| Compound | Space group | System | expt. | Method | Remark | Result |
|---|---|---|---|---|---|---|
| monoclinic TiZr2S5Se | Cm, monoclinic | -1.5% biaxial strain in the (001) plane | - | r2SCAN+D3(BJ) | - | calculated smallest direct gap 0.767 eV |
| Ta2Mo5 | C2/m | on the lattice of V2Mo5 | - | GGA-PBEsol | - | bulk modulus 364 GPa |
| hexagonal HgTe | P6_3/mmc, hexagonal | at 1 GPa | - | WC | - | density of states within about 0.2 eV of the Fermi level 0.512 states/eV per atom |
| rhombohedral CuGa4MnSe8 | R3m, rhombohedral | - | - | PET-OMat-S (machine-learned potential) | - | lowest optical phonon at the zone centre (negative if imaginary) 39.41 cm⁻¹ |
| hexagonal HgSnSeTe | P6_3mc, hexagonal | - | - | LDA | - | calculated smallest direct gap 0.486 eV |
| rhombohedral Na2SrBe2F8 | R-3m, rhombohedral | - | - | r²SCAN | - | energy of formation -3.6 eV/atom |
| tetragonal MnTiMoCo | P4mm, tetragonal | - | - | RPA@PBEsol | doubtful: it includes the strain energy of another functional's geometry | energy of formation -0.1 eV/atom |
| tetragonal V3Pd2Pt | P4/mmm, tetragonal | - | - | r²SCAN | - | density 11.15 g/cm³; mean distance to the nearest neighbour 2.673 Å; lattice constant a 2.673 Å; lattice constant c 11.69 Å; mean distance from the Pd site to its 12 nearest neighbours 2.702 Å |
| tetragonal Mo5Ni4 | I4/mmm, tetragonal | -1% uniaxial strain along [110] | - | GGA-PBEsol | - | density of states within about 0.2 eV of the Fermi level 0.875 states/eV per atom; energy relative to the unstrained cell 0.608 meV/atom; uniaxial stress, positive in tension -1.562 GPa |
| trigonal H8TiP2F6 | P-3m1, trigonal | - | - | HSE06+D3 | - | calculated smallest direct gap 7.176 eV |
| A15 Nb3Ge | Pm-3n | -1% biaxial strain in the (111) plane | unstrained Nb3Ge (Pm-3n): volume 17.25 Å³/atom (diffraction) | PET-MAD-S 1.6 (machine-learned potential) | - | volume 17 Å³/atom |
| cubic Au2ZnGa3 | Pn-3m, cubic | - | - | r²SCAN | - | volume 19 Å³/atom |